Calculated properties

A15 V3Ge (space group Pm-3n)
functional: MACE-MPA-0 (a learned potential that was trained on PBE), at its own relaxed structure and not DFT's
average volume per atom: 13 Å³ per atom
experiment: volume 13.69 Å³/atom (diffraction)

YCu$_{2}$ (space group Imma)
functional: MS2
average volume per atom: 17 Å³ per atom
experiment: volume 18.07 Å³/atom (diffraction)

marcasite RuP$_{2}$
functional: r²SCAN+D3
average volume per atom: 14 Å³ per atom
experiment: volume 14.42 Å³/atom (diffraction)

galenobismutite (PbBi$_{2}$S$_{4}$)
functional: DFT (r2SCAN)
average volume per atom: 26 Å³ per atom
experiment: volume 25.19 Å³/atom (diffraction)

L10 MnPt
functional: HSEsol
average volume per atom: 15 Å³ per atom
experiment: volume 14.66 Å³/atom (diffraction)

double perovskite Cs2TlAgBr6
functional: revPBE+D3
average volume per atom: 35 Å³ per atom

L12 ThRh$_{3}$
functional: rev-vdW-DF2
average volume per atom: 17 Å³ per atom
experiment: volume 17.82 Å³/atom (diffraction)

La$_{2}$O$_{2}$Te (space group I4/mmm)
functional: r²SCAN+rVV10
average volume per atom: 22 Å³ per atom
experiment: volume 22.13 Å³/atom (diffraction)

TlPbI$_{3}$ (space group Cmcm)
functional: LAK
average volume per atom: 45 Å³ per atom
experiment: volume 40.81 Å³/atom (diffraction)

monoclinic B$_{2}$S$_{3}$
functional: r²SCANh
average volume per atom: 21 Å³ per atom
experiment: volume 20.04 Å³/atom (diffraction)

Tl$_{6}$SeI$_{4}$ (space group P4/mnc)
functional: vdW-DF2
average volume per atom: 44 Å³ per atom
experiment: volume 37.04 Å³/atom (diffraction)

NaCl-type LiH
functional: hybrid DFT (HSE06)
average volume per atom: 8 Å³ per atom
experiment: volume 8.16 Å³/atom (diffraction)

BaIn$_{2}$O$_{4}$ (space group P2$_{1}$/c)
functional: revTPSS
average volume per atom: 15 Å³ per atom
experiment: volume 14.68 Å³/atom (diffraction)

K$_{2}$AgVS$_{4}$ (space group Fddd)
functional: DFT (PBE)
average volume per atom: 27 Å³ per atom
experiment: volume 26.18 Å³/atom (diffraction)

rock-salt CsF (space group Fm-3m)
functional: DFT (PBE)
average volume per atom: 29 Å³ per atom
experiment: volume 27.11 Å³/atom (diffraction)

Ti$_{2}$AlN MAX phase
functional: DFT (r2SCAN)
average volume per atom: 13 Å³ per atom

CsCl-type ScPt
functional: PET-OMat (a learned potential that was trained on PBE), at its own relaxed structure and not DFT's
average volume per atom: 18 Å³ per atom
experiment: volume 17.45 Å³/atom (diffraction)

trirutile CoTa$_{2}$O$_{6}$
functional: DFT (r2SCAN)
average volume per atom: 11 Å³ per atom
experiment: volume 11.43 Å³/atom (diffraction)

CuAl$_{2}$O$_{4}$ (space group Fd-3m)
functional: AM05
average volume per atom: 9 Å³ per atom
experiment: volume 9.33 Å³/atom (diffraction)

Na$_{2}$Be$_{4}$(B$_{2}$O$_{5}$)(BO$_{3}$)$_{2}$ (space group P1)
functional: SCAN
average volume per atom: 9 Å³ per atom

hcp Zn
functional: r²SCAN+D3
average volume per atom: 14 Å³ per atom
experiment: volume 15.21 Å³/atom (diffraction)

monoclinic K$_{3}$YF$_{6}$
functional: MS2
average volume per atom: 19 Å³ per atom

antiferroelectric orthorhombic PbHfO$_{3}$
functional: revTPSS
average volume per atom: 14 Å³ per atom
experiment: volume 14.12 Å³/atom (diffraction)

Heusler Co$_{2}$TiGa
functional: r²SCANh
average volume per atom: 12 Å³ per atom
experiment: volume 12.47 Å³/atom (diffraction)

spinel CdFe2O4 (space group Fd-3m)
functional: vdW-DF3-opt2
average volume per atom: 12 Å³ per atom

K2Cd(CN)4 (space group Fd-3m)
functional: hybrid DFT (HSE06)
average volume per atom: 25 Å³ per atom
experiment: volume 24.06 Å³/atom (diffraction)

CoP (space group Pnma)
functional: DFT (PBE)
average volume per atom: 11 Å³ per atom
experiment: volume 11.66 Å³/atom (diffraction)

HfAg (space group P4/nmm)
functional: rev-vdW-DF2
average volume per atom: 19 Å³ per atom

alpha-BeCl$_{2}$
functional: rev-vdW-DF2
average volume per atom: 22 Å³ per atom
experiment: volume 22.58 Å³/atom (diffraction)

SrB$_{6}$ (space group Pm-3m)
functional: rVV10
average volume per atom: 11 Å³ per atom

TmAu3 (space group Pmmn)
functional: HSE06+D3
average volume per atom: 18 Å³ per atom
experiment: volume 18.83 Å³/atom (diffraction)

t-Na$_{3}$PS$_{4}$
functional: revTPSS
average volume per atom: 21 Å³ per atom
experiment: volume 21.44 Å³/atom (300 K, diffraction)